Simulation summary

Q: What does PBEsol give for monoclinic BaHBr$_2$ in No. 10?
A: The unit-cell edge length a is 5.360 Å, the lattice parameter b is 5.411 Å and the c-axis lattice parameter is 7.632 Å.

Q: What does r2SCAN give for In replacing Al in rhombohedral Mo$_3$Co$_3$Al$_2$ in No. 155 (site fraction 1/8)?
A: The unit-cell edge length a is 6.992 Å, the c-axis lattice parameter is 7.606 Å, the average bond length at the dopant site (13 nearest neighbors) is 2.821 Å and the per-atom volume change ΔV/V$_0$ is 1.410 %.

Task: estimate the r2SCAN result for triclinic Hf$_6$Ir$_5$Rh in No. 2.
Answer: unit-cell edge length a 4.368 Å, lattice parameter b 6.476 Å and c-axis lattice parameter 8.030 Å

Task: estimate the r2SCAN result for Co substituting for Pd (8-fold site) in Ti3Pd4 in R-3 (1 in 16).
Answer: unit-cell edge length a 11.74 Å, c-axis lattice parameter 5.384 Å, average bond length at the dopant site (8 nearest neighbors) 2.530 Å and per-atom volume change ΔV/V$_0$ -1.435 %

Q: What does r2SCAN+rVV10 give for In replacing Ge (site 2 of 2) in rhombohedral Sn$_2$Ge$_4$Te$_7$ in No. 166 (site fraction 1/16)?
A: The unit-cell edge length a is 4.193 Å, the c-axis lattice parameter is 74.02 Å, the average bond length at the dopant site (3 nearest neighbors) is 2.885 Å and the per-atom volume change ΔV/V$_0$ is 0.295 %.

Q: What does r2SCAN give for Sc3In2Se6 in C2/m?
A: The unit-cell edge length a is 6.764 Å, the lattice parameter b is 11.71 Å, the c-axis lattice parameter is 7.493 Å, the ρ is 4.924 g/cc, the mean nearest-neighbor separation is 2.754 Å and the angle β between the conventional lattice vectors a and c is 107.6 degrees.

Task: estimate the r2SCAN result for In replacing Sn (4-fold site) in tetragonal LaAg$_2$Sn$_2$ in No. 129 (In doping level: 12.5%).
Answer: unit-cell edge length a 4.602 Å, c-axis lattice parameter 11.63 Å, average bond length at the dopant site (4 nearest neighbors) 2.796 Å and per-atom volume change ΔV/V$_0$ -0.323 %

Task: estimate the r2SCAN result for orthorhombic ordered Sn$_{0.5}$Si$_{3.5}$Ge$_3$C in No. 44.
Answer: unit-cell edge length a 7.538 Å, lattice parameter b 7.583 Å and c-axis lattice parameter 10.65 Å

Q: What does r2SCAN give for rhombohedral Ti$_5$Al$_2$C$_3$ in No. 166?
A: The unit-cell edge length a is 3.064 Å and the c-axis lattice parameter is 48.49 Å.
As measured, Ti5Al2C3 (R-3m) has a = 3.064, c = 48.23 Å (powder, X-ray diffraction).

Q: What does r2SCAN+D3(BJ) give for Cr replacing W (site 1 of 2) in triclinic NbW$_2$MoS$_8$ in No. 1 (site fraction 1/6)?
A: The unit-cell edge length a is 3.210 Å, the lattice parameter b is 7.082 Å, the c-axis lattice parameter is 9.567 Å, the average bond length at the dopant site (6 nearest neighbors) is 2.329 Å and the per-atom volume change ΔV/V$_0$ is -0.786 %.

Task: estimate the r2SCAN result for orthorhombic Na$_3$AlAs$_2$ in No. 72.
Answer: unit-cell edge length a 6.933 Å, lattice parameter b 13.55 Å and c-axis lattice parameter 6.168 Å
Experimentally, it has a = 13.604, b = 6.895, c = 6.227 Å (on the paper's own axes).

Task: estimate the rVV10 result for Bi4STe5 in P1.
Answer: unit-cell edge length a 4.421 Å, lattice parameter b 7.644 Å and c-axis lattice parameter 10.62 Å

Task: estimate the r2SCAN result for In replacing P (site 1 of 2) in α-cadmium diphosphide (site fraction 1/32).
Answer: unit-cell edge length a 9.916 Å, lattice parameter b 5.496 Å, c-axis lattice parameter 5.220 Å, average bond length at the dopant site (2 nearest neighbors) 2.527 Å and per-atom volume change ΔV/V$_0$ 1.353 %

Task: estimate the PBEsol result for CsNdHgSe3 in Cmcm.
Answer: unit-cell edge length a 4.318 Å, lattice parameter b 15.82 Å and c-axis lattice parameter 11.11 Å
Experimentally, it has a = 4.32, b = 15.777, c = 11.198 Å (153 K, diffraction, on the paper's own axes).

Q: What does r2SCAN give for Cr substituting for W in TaWMo3N5 in P3m1 (1 in 4)?
A: The unit-cell edge length a is 2.879 Å, the c-axis lattice parameter is 14.22 Å, the average bond length at the dopant site (6 nearest neighbors) is 2.202 Å and the per-atom volume change ΔV/V$_0$ is -0.521 %.

Q: What does r2SCAN give for As substituting for Si (8-fold site) in LaRh6Si4 in P-6m2 (1 in 12)?
A: The unit-cell edge length a is 7.024 Å, the c-axis lattice parameter is 3.822 Å, the average bond length at the dopant site (8 nearest neighbors) is 2.599 Å and the per-atom volume change ΔV/V$_0$ is 0.610 %.

Task: estimate the HSE06 result for Re replacing Hf in scheelite hafnium germanate (site fraction 1/10).
Answer: unit-cell edge length a 4.846 Å, c-axis lattice parameter 10.44 Å, average bond length at the dopant site (8 nearest neighbors) 2.151 Å and per-atom volume change ΔV/V$_0$ -0.866 %

Task: estimate the r2SCAN+D3(BJ) result for rhombohedral TiSnPtS$_6$ in No. 146.
Answer: unit-cell edge length a 6.124 Å, c-axis lattice parameter 17.27 Å, ρ 4.919 g/cc, mean nearest-neighbor separation 2.411 Å and average interlayer spacing 5.758 Å

Q: What does r2SCAN+D3(BJ) give for monoclinic hafnium triselenide in No. 11?
A: The unit-cell edge length a is 5.398 Å, the lattice parameter b is 3.725 Å and the c-axis lattice parameter is 9.457 Å.
As measured, HfSe3 (P21/m) has a = 5.379 Å (295 K, powder X-ray diffraction, on the paper's own axes).

Task: estimate the r2SCAN result for Pd substituting for Sn in Sr2SnO4 in Cmce (1 in 4).
Answer: unit-cell edge length a 5.677 Å, lattice parameter b 12.52 Å, c-axis lattice parameter 5.753 Å, average bond length at the dopant site (6 nearest neighbors) 2.008 Å and per-atom volume change ΔV/V$_0$ -1.793 %

Q: What does r2SCAN give for In replacing Ti (site 2 of 2) in monoclinic Sr$_2$Ti$_3$O$_8$ in No. 12 (site fraction 1/6)?
A: The unit-cell edge length a is 11.89 Å, the lattice parameter b is 6.235 Å, the c-axis lattice parameter is 5.176 Å, the average bond length at the dopant site (6 nearest neighbors) is 2.178 Å and the per-atom volume change ΔV/V$_0$ is 3.614 %.

Q: What does r2SCAN+rVV10 give for Cl replacing Se in tetragonal manganese selenide in No. 129 (site fraction 1/16)?
A: The unit-cell edge length a is 4.205 Å, the c-axis lattice parameter is 5.203 Å, the average bond length at the dopant site (4 nearest neighbors) is 2.552 Å and the per-atom volume change ΔV/V$_0$ is -1.148 %.

Q: What does r2SCAN give for La replacing Sr in monoclinic SrPdIn$_4$ in No. 11 (site fraction 1/4)?
A: The unit-cell edge length a is 4.582 Å, the lattice parameter b is 7.494 Å, the c-axis lattice parameter is 8.874 Å, the average bond length at the dopant site (17 nearest neighbors) is 3.613 Å and the per-atom volume change ΔV/V$_0$ is -0.783 %.

Q: What does r2SCAN give for La6SbBi5 in C2/m?
A: The unit-cell edge length a is 8.138 Å, the lattice parameter b is 14.10 Å and the c-axis lattice parameter is 8.136 Å.

Q: What does r2SCAN give for Hg replacing Al (3-fold site) in hexagonal IrAl$_3$ in No. 194 (Hg doping level: 16.7%)?
A: The unit-cell edge length a is 4.425 Å, the c-axis lattice parameter is 7.725 Å, the average bond length at the dopant site (3 nearest neighbors) is 2.554 Å and the per-atom volume change ΔV/V$_0$ is 7.075 %.

Q: What does r2SCAN give for Ni replacing Au (6-fold site) in cubic YAu$_5$ in No. 216 (Ni doping level: 20%)?
A: The unit-cell edge length a is 7.563 Å, the average bond length at the dopant site (6 nearest neighbors) is 2.618 Å and the per-atom volume change ΔV/V$_0$ is -7.607 %.

Q: What does r2SCAN give for In replacing Ga in rhombohedral Sc$_4$RhPd$_2$Ga in No. 166 (site fraction 1/4)?
A: The unit-cell edge length a is 4.671 Å, the c-axis lattice parameter is 22.90 Å, the average bond length at the dopant site (14 nearest neighbors) is 3.087 Å and the per-atom volume change ΔV/V$_0$ is 1.208 %.

Q: What does r2SCAN give for W substituting for Hf (18-fold site) in Hf2Ni12P7 in P-6 (1 in 4)?
A: The unit-cell edge length a is 8.927 Å, the c-axis lattice parameter is 3.516 Å, the average bond length at the dopant site (18 nearest neighbors) is 2.902 Å and the per-atom volume change ΔV/V$_0$ is -1.014 %.

Q: What does r2SCAN give for AgIn4 in I4/m?
A: The unit-cell edge length a is 6.990 Å, the c-axis lattice parameter is 4.900 Å, the ρ is 7.869 g/cc, the mean nearest-neighbor separation is 3.034 Å and the shortest interatomic contact is 3.034 Å.

Q: What does PBEsol give for rhombohedral NbGaF$_6$ in No. 148?
A: The unit-cell edge length a is 6.288 Å and the c-axis lattice parameter is 15.61 Å.

Task: estimate the r2SCAN result for YPdZn in P31m.
Answer: unit-cell edge length a 7.273 Å and c-axis lattice parameter 3.833 Å

Task: estimate the r2SCAN+D3(BJ) result for monoclinic ZrNbTe$_4$ in No. 12.
Answer: unit-cell edge length a 15.06 Å, lattice parameter b 3.817 Å and c-axis lattice parameter 6.621 Å